First-principles data

Formula & Space group & System & Theory & Volume [Å³ per atom] & experimental value \\
\hline
Ag$_2$HgGeSeTe$_3$ & Cm & Cm ordering, 50% unlike pairs & r2SCAN meta-GGA & 30.7 & - \\
Co4PtGe4 & I4/mmm & - & MACE-MPA-0 (machine-learned potential) & 13.4 & - \\
Al$_2$GeSe & I-42d & (001) biaxial strain, ε = -1.6% & r2SCAN meta-GGA & 23.2 & - \\
Lu$_3$ScSb$_4$ & Pm-3m & - & PET-OMAD-S+D3(BJ) (machine-learned potential) & 25.5 & - \\
L12 TiAl$_3$ & Pm-3m & - & SCAN & 15.4 & - \\
NiAs-type VS & P63/mmc & at 5 GPa & SevenNet-l3i5 (machine-learned potential) & 12.9 & VS (P63/mmc) at ambient pressure: volume 14.21 Å³/atom (diffraction) \\
NaCuIn2Se4 & I-42m & - & r2SCAN meta-GGA & 27.2 & - \\
Sc2Hf3Fe & P63/mmc & - & SevenNet-l3i5 (machine-learned potential) & 21.3 & - \\